* MgCu$_{2}$O$_{4}$ in No. 141: r2SCAN meta-GGA mean atomic volume 11 A^3/atom
* LiInO2 in R-3m: r2SCAN+rVV10 mean atomic volume 11 A^3/atom
* PtBi$_{3}$In$_{6}$ in No. 8: DFT (PBEsol) mean atomic volume 28 A^3/atom
* La$_{2}$O$_{3}$ in No. 132: DFT (PBEsol) mean atomic volume 18 A^3/atom; vs experiment: La2O3 (Ia-3): volume = 18.62 Å³/atom (diffraction)
* Cd$_{3}$BeS$_{4}$ in No. 215, -0.5% (001) biaxial strain: BLYP+D3(BJ) mean atomic volume 22 A^3/atom
* PdCo$_{2}$Sc$_{3}$ in No. 123: r2SCAN meta-GGA mean atomic volume 16 A^3/atom
* AlBN$_{2}$ in No. 156: AM05 mean atomic volume 8 A^3/atom
* Sr2Cu2CdO2S2 in I4/mmm: OFR2 mean atomic volume 17 A^3/atom
* Cd$_{5}$SSe$_{2}$Te$_{2}$ in No. 160: PET-OMAD-S+D3(BJ) (machine-learned potential) mean atomic volume 29 A^3/atom
* In$_{6}$P$_{2}$As$_{3}$Sb in No. 25: DFT (PBEsol) mean atomic volume 28 A^3/atom
* Pd$_{2}$Nb$_{3}$ in No. 139, -3% (001) biaxial strain: HSE06 hybrid DFT mean atomic volume 16 A^3/atom
* AuLaAsH in No. 156: HSE06 hybrid DFT mean atomic volume 19 A^3/atom
* TiAlCo4 in F-43m: DFT (PBEsol) mean atomic volume 12 A^3/atom
* NiCo$_{3}$AgNb in No. 160, +0.75% (0001) biaxial strain: r2SCAN meta-GGA mean atomic volume 13 A^3/atom
* InAgTe$_{2}$ in No. 122, +0.75% uniaxial deformation along [110]: HSE06 hybrid DFT mean atomic volume 34 A^3/atom; vs experiment: unstrained InAgTe2 (I-42d): volume = 33.02 Å³/atom (diffraction)
* Mo3Sb in Pm-3n: PET-OMat-S (machine-learned potential) mean atomic volume 17 A^3/atom
* Bi2In2S5O in P1: r2SCAN meta-GGA mean atomic volume 23 A^3/atom
* Pt5AlSi in P4/mmm: r2SCAN meta-GGA mean atomic volume 15 A^3/atom
* PtSnZr$_{2}$Se$_{8}$ in No. 156, +1% (0001) biaxial strain: r2SCAN+D3(BJ) mean atomic volume 25 A^3/atom
* Cu$_{2}$YMg in No. 123: DFT (PBEsol) mean atomic volume 18 A^3/atom
* ScAsS$_{3}$Se in No. 1: DFT-LDA mean atomic volume 22 A^3/atom
* GaCo$_{7}$ in No. 225: DFT (PBEsol) mean atomic volume 11 A^3/atom
* La3P2S in C2/m: BEEF-vdW mean atomic volume 27 A^3/atom
* AgO in No. 131: BLYP mean atomic volume 16 A^3/atom; vs experiment: AgO (C2/c): volume = 13.33 Å³/atom (diffraction)
* Ta2WB6 in R-3m: WC mean atomic volume 9 A^3/atom
* WNi3Mg2 in P4/mmm: TPSS mean atomic volume 13 A^3/atom
* Al$_{5}$P$_{3}$Sb$_{2}$ in No. 160, -1.5% (10-10) biaxial strain: HISS+SOC mean atomic volume 23 A^3/atom
* Al$_{5}$NPAs$_{3}$ in No. 8: PET-OMat-S (machine-learned potential) mean atomic volume 20 A^3/atom
* zircon VLuO$_{4}$: r2SCAN+rVV10 mean atomic volume 13 A^3/atom; vs experiment: volume = 12.80 Å³/atom (298 K, diffraction)
* YNb2Ge2 in I4/mmm: mBEEF mean atomic volume 19 A^3/atom
* Zn$_{3}$V$_{2}$ in No. 2: r2SCAN meta-GGA (remark: doubtful) mean atomic volume 14 A^3/atom
* NbHfTiC$_{3}$ in No. 44: HSE12s mean atomic volume 11 A^3/atom